First-principles data

| Crystal | Space group | Case | Theory | Remark | Result | experiment |
|---|---|---|---|---|---|---|
| cubic Laves phase NaPt2 | - | - | r²SCAN | - | volume 17.7 Å³ per atom | volume = 17.45 Å³/atom (diffraction) |
| high quartz (SiO2) | - | under biaxial strain of +1% in the (11-20) plane | GGA-PBE | doubtful | hole mass (harmonic mean over directions) 2.936 m_e | - |
| InBSeF4 | No. 216 | - | r²SCAN | - | lowest optical phonon at the zone centre (negative if imaginary) -62.77 cm⁻¹ | - |
| ZrO2 | Pbcn | - | optB88-vdW | - | hole mass (harmonic mean over directions) 2.095 m_e | - |